DFT results

compound & space group & case & method & remark & result & measured \\
\hline
anatase-type zirconia & - & -0.5% [001] uniaxial strain & PBEsol & without LO-TO splitting & highest-frequency Γ mode without LO–TO splitting 614 cm⁻¹ & unstrained ZrO2 (monoclinic, P21/c): highest zone-centre phonon 753 cm⁻¹ (powder, Raman spectroscopy) \\
Mn$_{2}$CsF$_{7}$ & Cmmm & - & PBE+U & - & atomic volume 16 Å³ per atom & - \\
SiO$_{2}$ (silica) & Pccn & - & rigid-ion Morse (force field) & - & atomic volume 14 Å³ per atom & SiO2 (P3121): volume 12.56 Å³/atom (diffraction) \\
Ni$_{2}$PtFe$_{3}$ & P4/mmm & - & PET-OMat-S (machine-learned potential) & - & bulk modulus B 172 GPa & - \\
AlGa$_{3}$As$_{4}$ & Pm & applied [001]–[100] shear of +1.5% & SCAN & - & direction-averaged hole mass m$_{h}$ (harmonic mean) 0.123 m₀ & - \\
GeSn$_{3}$O$_{8}$ & C2/m & - & PBEsol & - & average Sn-site bond length (6 nearest neighbors) 2.062 angstrom & - \\
AlN (aluminum nitride) & - & - & GW (G0W0@PBE) & - & theoretical energy gap 5.6 eV & band gap 5.9 eV (hexagonal, 293 K) \\
SnPSe$_{3}$ & P2$_{1}$/c & -1% [100] uniaxial strain & LDA & - & atomic volume 24 Å³ per atom & unstrained SnPSe3 (P21/c): volume 25.23 Å³/atom (diffraction) \\
Hf2Pt2Se3S5 & - & sheet & r2SCAN+rVV10 & - & ionization energy 6.0 eV & - \\
GeSiN$_{2}$O & P2$_{1}$ & - & LDA & - & average electron effective mass 0.44 m₀ & - \\
SrIBr (strontium bromide iodide) & P4/nmm & external pressure of 0.5 GPa & HSE06+D3(BJ) & - & theoretical energy gap 4.1 eV & SrIBr (Pnma) at ambient pressure: optical gap 5.7 eV (78 K) \\
Pt$_{6}$FeMn & Fm$\bar{3}$m & at the lattice parameters of MnFeNi$_{6}$ & PBEsol & - & magnetization M 0.9 μB/atom & - \\
Ti$_{3}$ZrSi$_{4}$ & Pm & external pressure of 8 GPa & PET-OMat-S (machine-learned potential) & - & atomic volume 15 Å³ per atom & - \\
Pb$_{4}$C$_{3}$Ge & Amm2 & -1% equibiaxial strain in (010) & PET-MAD-S 1.6 (machine-learned potential) & - & energy relative to the unstrained structure 1.657 meV/atom; average in-plane stress (tensile positive) -1.232 GPa & - \\
CdZn3O4 & I-42m & - & TPSS & - & average electron effective mass 0.07 m₀ & - \\
SrK$_{2}$H$_{2}$Br$_{2}$ & P4/mmm & - & GW (G0W0@PBE) & - & theoretical smallest valence-to-conduction band gap at the same k-point 5.505 eV & - \\